Computed values

Rb$_{2}$Na$_{2}$HgAs$_{2}$ (R-3m) by r²SCAN+rVV10 => volume per atom 35 A^3/atom
MgTi$_{2}$O$_{4}$ (P2$_{1}$) by r²SCAN+U => volume per atom 11 A^3/atom
YMg$_{2}$Co (Cmcm) by r²SCAN => volume per atom 21 A^3/atom
Mn5OF11 (P1) by r²SCAN+U => volume per atom 13 A^3/atom
Pt$_{6}$AuSn (P4/mmm) by r²SCAN => volume per atom 16 A^3/atom
Mg$_{7}$Ag$_{2}$Zn$_{2}$ (Imm2) by r²SCAN => volume per atom 20 A^3/atom
Tl$_{8}$Po$_{3}$ (C2/m) by r²SCAN+rVV10 => volume per atom 32 A^3/atom
Na$_{6}$At$_{5}$Cl (C2/m) by r²SCAN+rVV10 => volume per atom 33 A^3/atom
Au$_{4}$Zn$_{3}$ (R-3m) by r²SCAN => volume per atom 17 A^3/atom
NbRh$_{2}$Pd (P4/mmm) by r²SCAN => volume per atom 15 A^3/atom
C8H2O4Cl4 (P21/c) by r²SCAN+rVV10 => volume per atom 13 A^3/atom; vs observed: volume 14.60 Å³/atom (296 K, diffraction)
Y$_{2}$ScPt$_{3}$Si$_{4}$ (P-4m2) by r²SCAN => volume per atom 18 A^3/atom
La$_{6}$CoAg$_{2}$ (P2$_{1}$/c) by r²SCAN => volume per atom 32 A^3/atom
Ti$_{4}$Ni$_{3}$Rh (R-3m) by r²SCAN => volume per atom 14 A^3/atom
Sb$_{17}$S$_{27}$ (P1) by r²SCAN+rVV10 => volume per atom 25 A^3/atom
SrPtH$_{3}$ (C2/c) by r²SCAN => volume per atom 13 A^3/atom